{"formula": "Nb2TiSiC4", "sg": "P3m1, trigonal", "case": "+1.6% uniaxial strain along [11-20]", "xc": "r2SCAN+SOC", "volume [Å³ per atom]": 13.0}
{"formula": "beta-RbCuC2", "xc": "HSE06", "volume [Å³ per atom]": 25.9, "measured": "volume = 24.47 Å³/atom (diffraction)"}